First-principles data

Within DFT (PBE), the (10-10) facet of hcp Al (4.9 Å film) is found to have a work function of 3.97 eV. As measured, Al (Fm-3m) has a work function of 4.25 eV. A freestanding sheet of monoclinic HfSnS2Se2 [Pm, no. 6] (2 layers) was studied in SevenNet-0+D3(BJ) (machine-learned potential), where its cleavage energy equals 0.35 J/m2. monoclinic ordered Sn0.2Ge0.8 [Cm, no. 8] was studied in DFT (PBEsol), where its lattice constant a equals 7.177 Å, its lattice constant b equals 20.68 Å and its lattice constant c equals 4.141 Å. Ti3Co3SiGe2 [P-6] was studied in SCAN, where its density of states within about 0.4 eV of the Fermi level equals 0.604 states/eV per atom, its spin polarisation near the Fermi level equals 1.57 % and its largest spin moment on one atom equals 0.698 μB. The (010) facet of monoclinic PbCd4S5 [C2/m, no. 12] (7.8 Å film) was studied in DFT (PBEsol), where its ionization potential equals 5.03 eV. A neutral nitrogen interstitial (N_i) in face-centered cubic Pt (27-atom cell, from the pure elements) was studied in rSCAN (remark: doubtful: it includes the strain energy of another functional's geometry), where its formation energy equals 2.31 eV. Within DFT (r2SCAN), TaW2Mo2C5 [P3m1] is found to have a density of states within about 0.4 eV of the Fermi level of 0.284 states/eV per atom. A freestanding sheet of trigonal WSSe [P-3m1, no. 164] (2 layers) was studied in hybrid DFT (HSE06), where its computed band gap equals 1.91 eV. Experiment gives WSSe (P3m1) an optical gap of 1.9 eV (film, 1 layer, 0 K, photoluminescence). Within DFT (r2SCAN), a neutral germanium vacancy (V_Ge) (next to 4 Si) in trigonal GeSi2 [P3m1, no. 156] (36-atom cell, Ge-rich) (remark: doubtful: it includes the strain energy of another functional's geometry) is found to have a formation energy of 2.31 eV. The (100) surface of beta-Ga2O3 [C2/m] (17.9 Å film) was studied in PBE0@PBE, where its ionization potential equals 8.78 eV. Within PW91+U, a neutral Cr vacancy in MnCr2O4 [F-43m] (28-atom cell) is found to have a net spin moment of the cell of 18 μB and a largest spin moment on one atom of 4.513 μB. A (110)-cut slab of Rh (about 8 Å thick, with Fe for the outermost Rh) was studied in DFT (PBEsol), where its density of states within about 0.2 eV of the Fermi level equals 1.285 states/eV per atom, its spin polarisation near the Fermi level equals -11.51 % and its largest spin moment on one atom equals 2.978 μB. WCTe [Cmc21] was studied in DFT (LDA), where its computed band gap equals 0.00 eV. monoclinic PbSi3CGe3 [Cm, no. 8] was studied in DFT (PBEsol), where its shortest distance between two atoms equals 1.904 Å. The (11-20) facet of trigonal GeSi3C3Sn [P3m1, no. 156] (8.4 Å film) was studied in DFT (PBE), where its mean distance to the nearest neighbour equals 1.953 Å, its distance between the film's outermost nuclei equals 8.445 Å and its shortest distance between two atoms equals 1.768 Å. The (0001) surface of In2S3 [R-3c] (5.9 Å film) was studied in RPBE, where its ionization potential equals 5.80 eV. NbPS [Immm] was studied in r²SCAN+rVV10, where its computed band gap equals 0.00 eV. Experimentally, it has a band gap of 0 eV (a metal, no gap). Within PBE+D3(BJ), Sb substituting for Se (site 1 of 2) in InGa3Se2S2 [P3m1] (1 in 8) is found to have a substitution energy of 2.09 eV. Within DFT (r2SCAN), the (11-20) facet of hexagonal Mo3CrN4 [P-6m2, no. 187] (5.6 Å film) (remark: doubtful) is found to have a work function of 4.25 eV. Within DFT (PBEsol), a sheet of MoWTe4 is found to have a work function of 4.47 eV. Within DFT (PBE), orthorhombic Ca2PtZn [Amm2, no. 38] is found to have a formation energy of -0.65 eV/atom. Within DFT (r2SCAN), ZnCdTe2 [P-4m2] is found to have a bulk modulus of 45 GPa. Within DFT (PBE), the (001) facet of orthorhombic BaH2 [Pnma, no. 62] (3.9 Å film) is found to have an electron affinity of 1.26 eV. Within DFT (PBE), the (001) facet of rock-salt TaC (9.0 Å film) is found to have a work function of 3.49 eV. As measured, it has a work function of 4.3 eV ((001) face, experiment quoted from Aizawa). Within AM05, Cl substituting for Se in Mg2Zn2S3Se [P3m1] (under +1.6% of biaxial strain in the (0001) plane (on the ordered crystal's own axes), 1 in 4) (remark: doubtful: it includes the strain energy of another functional's geometry) is found to have a substitution energy of 1.26 eV. monoclinic Ta2MoReS8 [Cm, no. 8] was studied in PBE+D3(BJ) (remark: doubtful), where its density of states within about 0.4 eV of the Fermi level equals 0.247 states/eV per atom. A freestanding sheet of monoclinic NbS2Cl2 [C2/m, no. 12] (2 layers) was studied in HSE06@PBE, where its computed band gap equals 2.38 eV. In the lab, bulk NbS2Cl2 (C2/m) shows a band gap of 1.89 eV (single crystal, 298 K, indirect, optical absorption). Within DFT (PBE), the (001) facet of α-cristobalite-like CO2 (12.7 Å film) is found to have an ionization potential of 9.15 eV. A neutral native zinc interstitial (Zn_i) in hexagonal Ni3Zn2O8 [P6_3mc, no. 186] (26-atom cell) was studied in DFT (r2SCAN), where its largest shift of a host atom equals 0.250 Å. A neutral Si-on-Ni antisite in Ni2MnSi [Fm-3m] (32-atom cell) was studied in SCAN, where its density of states within about 0.4 eV of the Fermi level equals 0.523 states/eV per atom, its spin polarisation near the Fermi level equals -27.84 %, its net spin moment of the cell equals 32.16 μB and its largest spin moment on one atom equals 3.637 μB. P substituting for S (next to 3 W) in NbWS4 [P-6m2] (25% P) was studied in rVV10, where its density of states within about 0.4 eV of the Fermi level equals 0.219 states/eV per atom. Arsenic replacing phosphorus (As_P) (next to 3 Ga and 6 Ta) in hexagonal TaGaP [P-62m, no. 189] (16.7% As) was studied in DFT (PBEsol), where its lattice constant a equals 6.962 Å, its lattice constant c equals 3.366 Å, its mean distance from the doped site to its 9 nearest neighbours equals 2.669 Å and its change in volume per atom equals 2.005 %.